Simulation summary

Within DFT-LDA, MgZnSe2 [P3m1] (+0.8% biaxial strain in the (0001) plane) is found to have a calculated minimum direct band gap of 1.420 eV.
Within DFT (PBE), CdGeBi2 [P-4m2, #115] is found to have an atomic volume of 29.2 Å3/atom.
Within DFT-LDA, ordered Al1.5In0.5O3 [Pc, #7] is found to have a calculated minimum direct band gap of 3.526 eV.
Within PBE+D3(BJ), SnVSe2S2 [P3m1, #156] (-4.5% uniaxial strain along [1-100]) is found to have an average lateral strain of 1.481 %.
Within DFT-LDA, PbSi6C5Ge2 [R3m, #160] (remark: doubtful: it includes the strain energy of another functional's geometry) is found to have a formation energy from the elements of 0.38 eV atom⁻¹.
La2RuGaO6 [P4/mmm] was studied in MACE-MPA-0 (machine-learned potential), where its min. optical phonon freq. at Γ (imag. as negative) equals -68.48 cm^-1.
zirconium disulfide [P-3m1, #164] (-1.5% biaxial strain in the (0001) plane) was studied in DFT-LDA, where its calculated minimum direct band gap equals 1.288 eV.
W3NbS8 [Pmm2, #25] (+1.2% biaxial strain in the (010) plane) was studied in PBE+D3(BJ), where its atomic volume equals 18.0 Å3/atom.
SnPbSeTe [P4/mmm, #123] (+3% biaxial strain in the (001) plane) was studied in DFT-LDA, where its atomic volume equals 30.7 Å3/atom.
InMnNi2 [Fm-3m, #225] (-1.6% biaxial strain in the (001) plane) was studied in DFT (PBE), where its calculated density equals 8.631 g cm⁻³, its mean nearest-neighbour distance equals 2.619 Å, its min. In–1NN distance equals 2.619 Å, its longest In bond length in the first coordination shell equals 2.619 Å and its perpendicular strain ε⊥ along the (001) normal equals 3.026 %.
SrMnO3 [C2221] was studied in MACE-MPA-0 (machine-learned potential) (remark: not the ground state), where its atomic volume equals 12.3 Å3/atom. In the lab, SrMnO3 (P63/mmc) shows a volume of 11.64 Å³/atom (diffraction).
Within PET-OMat-S (machine-learned potential), Cu4Co3 [R-3m, #166] is found to have an atomic volume of 11.4 Å3/atom.
Within DFT (PBEsol), TiMoN2 [P-6m2] is found to have an atomic volume of 9.5 Å3/atom.
Within DFT (PBE), Si6CGe5 [P3m1, #156] (at 4 GPa) is found to have a density of states N(E) averaged over approximately EF ± 0.4 eV of 0.085 states/eV per atom.
rock salt titanium nitride was studied in RPBE, where its formation energy from the elements equals -1.51 eV atom⁻¹. Experimentally, it has a formation enthalpy of -80 kcal/mol, or -1.73 eV/atom (298 K).
Al4Ga4CoGd2 [P4/mmm, #123] was studied in MACE-MPA-0 (machine-learned potential), where its shear modulus (VRH average) equals 58.62 GPa, its Hill Young's modulus EH equals 141.4 GPa, its elastic constant C11 equals 158.4 GPa, its elastic constant C12 equals 32.64 GPa, its elastic constant C13 equals 47.48 GPa and its elastic constant C33 equals 149.1 GPa.